r2SCAN meta-GGA predicts that Y2Ga4Al3 in Cmce, orthorhombic has an average volume per atom of 19.0 Å3/atom. Experimentally, Cd3(PO4)2 (Cmce) has a volume of 12.59 Å³/atom (diffraction). r2SCAN meta-GGA predicts that cadmium orthophosphate (Cd3(PO4)2) in P21/c, monoclinic has an average volume per atom of 13.3 Å3/atom. r2SCAN meta-GGA gives KVO2(SO4)·H2O in P212121, orthorhombic an average volume per atom of 11.9 Å3/atom. r2SCAN meta-GGA predicts that Y3Ni13B2 in P6/mmm, hexagonal has an average volume per atom of 12.5 Å3/atom. r2SCAN meta-GGA gives SrAu4ZnIn in I-4m2, tetragonal an average volume per atom of 20.2 Å3/atom. r2SCAN meta-GGA gives Sr4Pt2Au in R-3m, rhombohedral an average volume per atom of 29.1 Å3/atom. r²SCAN+rVV10 gives Na3Ca2PaTe6 in C2/m an average volume per atom of 31.8 Å3/atom. r2SCAN meta-GGA gives Sr3MgCu3 in Cmcm, orthorhombic an average volume per atom of 27.0 Å3/atom. r2SCAN meta-GGA predicts that Y4HfIn5 in P4/mmm has an average volume per atom of 25.5 Å3/atom. r2SCAN meta-GGA gives Hf2Zn2Al in P4/mbm, tetragonal an average volume per atom of 17.5 Å3/atom. r²SCAN+rVV10 gives (NH4)2TcCl6 in Fm-3m, cubic an average volume per atom of 13.7 Å3/atom. r²SCAN+rVV10 gives Rb2N2Te in C2/c an average volume per atom of 30.8 Å3/atom. r2SCAN meta-GGA gives Y2Ni2Si2C in C2/m, monoclinic an average volume per atom of 15.5 Å3/atom. r2SCAN meta-GGA gives ScAlB4 in Pbam an average volume per atom of 9.3 Å3/atom. r2SCAN meta-GGA predicts that Ni2CuZn4 in I4/mmm has an average volume per atom of 13.1 Å3/atom. r²SCAN+rVV10 gives CsRbPbSe2 in C2/m, monoclinic an average volume per atom of 45.5 Å3/atom. r²SCAN+rVV10 gives C25H25BrO5 in P1, triclinic an average volume per atom of 9.8 Å3/atom. r2SCAN meta-GGA predicts that Ca6AuN3Br2 in P-3m1, trigonal has an average volume per atom of 20.3 Å3/atom. r2SCAN meta-GGA gives Tl2Nb3TeS6 in P-62m, hexagonal an average volume per atom of 22.5 Å3/atom. Measurements on BaNd2CuO5 (P4/mbm) find a volume of 14.49 Å³/atom (diffraction). r²SCAN+U predicts that brown phase BaNd2CuO5 has an average volume per atom of 14.6 Å3/atom. r²SCAN+rVV10 gives KPbBiBr6 in P-31c, trigonal an average volume per atom of 37.4 Å3/atom. r2SCAN meta-GGA gives SrMg3Si3 in Cmcm, orthorhombic an average volume per atom of 22.0 Å3/atom. r2SCAN meta-GGA gives MnNi2Pd6 in C2/m, monoclinic an average volume per atom of 14.1 Å3/atom. As measured, Lu(OH)2Cl (Pnma) has a volume of 11.40 Å³/atom (140 K, diffraction). r²SCAN+rVV10 gives Lu(OH)2Cl in Pnma, orthorhombic an average volume per atom of 11.2 Å3/atom. r²SCAN+rVV10 gives Cs4I3Br in Cmmm an average volume per atom of 54.1 Å3/atom. r2SCAN meta-GGA gives Ti4W2Ga3C3 in C2/c an average volume per atom of 13.3 Å3/atom. r²SCAN+rVV10 gives NaAgPb2I6 in R3 an average volume per atom of 38.6 Å3/atom. r2SCAN meta-GGA gives rubidium aluminum tungstate (RbAlW2O8) in P-3m1, trigonal an average volume per atom of 16.8 Å3/atom. r2SCAN meta-GGA predicts that Y4AuSe2S in P2/m, monoclinic has an average volume per atom of 24.0 Å3/atom. r²SCAN+U gives Ca2YMn3O9 in Pnma, orthorhombic an average volume per atom of 10.7 Å3/atom. r2SCAN meta-GGA predicts that TiMo6 in R-3m, rhombohedral has an average volume per atom of 15.6 Å3/atom. r2SCAN meta-GGA gives La5Pt2Au2 in Cmce an average volume per atom of 27.9 Å3/atom.